{"formula": "L12 PtFe3", "sg": "Pm-3m", "xc": "SevenNet-l3i5 (machine-learned potential)", "bulk modulus B0 [GPa]": 161}
{"formula": "CuPt-ordered Ga2PAs", "sg": "R3m", "case": "lattice fixed to that of Al2PAs", "xc": "PET-OMat-S (machine-learned potential)", "bulk modulus B0 [GPa]": 68}
{"formula": "NbSi3CGe3", "sg": "R3m", "xc": "PET-OMat-S (machine-learned potential)", "bulk modulus B0 [GPa]": 79}
{"formula": "Cu2InScO4", "sg": "P-3m1", "xc": "SevenNet-0 (machine-learned potential)", "bulk modulus B0 [GPa]": 129}
{"formula": "δ′-niobium nitride", "sg": "P63/mmc", "xc": "PET-OMat-S (machine-learned potential)", "bulk modulus B0 [GPa]": 299, "experiment": "NbN (hexagonal epsilon-NbN, P63/mmc): bulk modulus 360 GPa (powder, synchrotron XRD in diamond-anvil cell)"}
{"formula": "CuMn4FeS8", "sg": "F-43m", "xc": "MACE-MPA-0 (machine-learned potential)", "bulk modulus B0 [GPa]": 66}
{"formula": "γ-copper(I) bromide", "xc": "MACE-MPA-0 (machine-learned potential)", "bulk modulus B0 [GPa]": 39, "experiment": "bulk modulus 36.6 GPa (powder, high-pressure neutron diffraction)"}
{"formula": "Ti2Ni2AlP", "sg": "R3m", "xc": "PBE", "bulk modulus B0 [GPa]": 143}
{"formula": "BeGeAs2", "sg": "R3m", "xc": "LDA", "remark": "doubtful", "bulk modulus B0 [GPa]": 79}
{"formula": "Ti2RuFe", "sg": "P4/mmm", "xc": "MACE-MPA-0 (machine-learned potential)", "bulk modulus B0 [GPa]": 192}
{"formula": "RuSi", "sg": "P213", "case": "on the lattice of CoSi", "xc": "r2SCAN", "bulk modulus B0 [GPa]": 590}
{"formula": "Ca2TiVO6", "sg": "P4/mmm", "xc": "PET-OMat-S (machine-learned potential)", "bulk modulus B0 [GPa]": 174}
{"formula": "CuAlSSe", "sg": "Pmm2", "xc": "PET-MAD-S 1.6 (machine-learned potential)", "bulk modulus B0 [GPa]": 76}
{"formula": "LiBSe2", "sg": "P3m1", "xc": "SevenNet-l3i5 (machine-learned potential)", "bulk modulus B0 [GPa]": 48}
{"formula": "Ge6SiC5", "sg": "Cm", "xc": "SevenNet-0 (machine-learned potential)", "remark": "doubtful: it relaxed to a cell whose proportions differ from the given one's by over 8%", "bulk modulus B0 [GPa]": 108}
{"formula": "L10 manganese aluminum", "xc": "LDA", "bulk modulus B0 [GPa]": 154}